SevenNet-l3i5 (machine-learned potential) run on Zr4C2AsO in No. 166 finished: elastic modulus C44 = 67.17 GPa, VRH Poisson's ratio = 0.342, longitudinal wave speed c_L in a polycrystal = 6.459 km/s, polycrystalline shear wave velocity = 3.165 km/s, Debye characteristic temperature from elastic data = 430.9 K
hybrid DFT (HSE06) run on FrAg2CuTe2 in C2/m finished: avg. NN distance at the Te site (3 neighbors) = 2.604 Å
optPBE-vdW run on Ca2Zn5Al2 in No. 123 finished: mean atomic volume = 20.7 Å^3/atom
DFT (PBEsol) run on palladium(II) selenide in No. 194 finished: mean atomic volume = 17.9 Å^3/atom [experimental value: PdSe (P42/mbc): volume = 19.50 Å³/atom (153 K, diffraction)]
DFT (PBEsol) run on copper gallium telluride in No. 140 finished: formation energy per atom = 0.15 eV atom⁻¹ [experimental value: CuGaTe2 (I-42d): formation enthalpy = -168.2 kJ/mol, or -0.4358 eV/atom]
HSE12s run on Zr2WAl2 in P4/mbm finished: minimum optical phonon frequency ω_min at the Γ point (imaginary modes negative) = 83.21 cm-1
SevenNet-0 (machine-learned potential) run on Hf15Co in No. 65 finished: formation energy per atom = 0.02 eV atom⁻¹
r2SCAN+D3(BJ) run on In2TeSe in P-6m2 finished: density = 5.532 g/cm3, ⟨d_NN⟩ = 2.738 Å, lattice parameter a = 4.177 Å, unit-cell edge length c = 17.33 Å, avg. NN distance at the In site (4 neighbors) = 2.757 Å
hybrid DFT (HSE06) run on AgHg2AlSe4 in No. 121 finished: calculated energy band gap = 0.97 eV
TASK run on Al4AsSb3 in No. 8, lattice parameters set to Al4PSb3 values finished: calculated energy band gap = 1.69 eV
HSEsol run on KNaSr2Cl6 in No. 146 finished: calculated smallest valence-to-conduction band gap at the same k-point = 6.525 eV
DFT (PBEsol) run on Ca3TiN3 in No. 63 finished: electronic DOS in a window of about ±0.4 eV centered on the Fermi energy = 0.222 states/eV per atom
SevenNet-l3i5 (machine-learned potential) run on LaAuSeSO8 in No. 156 finished: minimum optical phonon frequency ω_min at the Γ point (imaginary modes negative) = -87.91 cm-1
hybrid DFT (HSE06) run on Sr2CuGa in No. 160 (remark: doubtful: it includes the strain energy of another functional's geometry) finished: formation energy per atom = -0.25 eV atom⁻¹
HSE12s run on CaLaMg4Cu4 in No. 2 finished: calculated energy band gap = 0.00 eV
r2SCAN-L run on HfZr3Sn2As2 in No. 156 finished: electronic DOS in a window of about ±0.2 eV centered on the Fermi energy = 0.729 states/eV per atom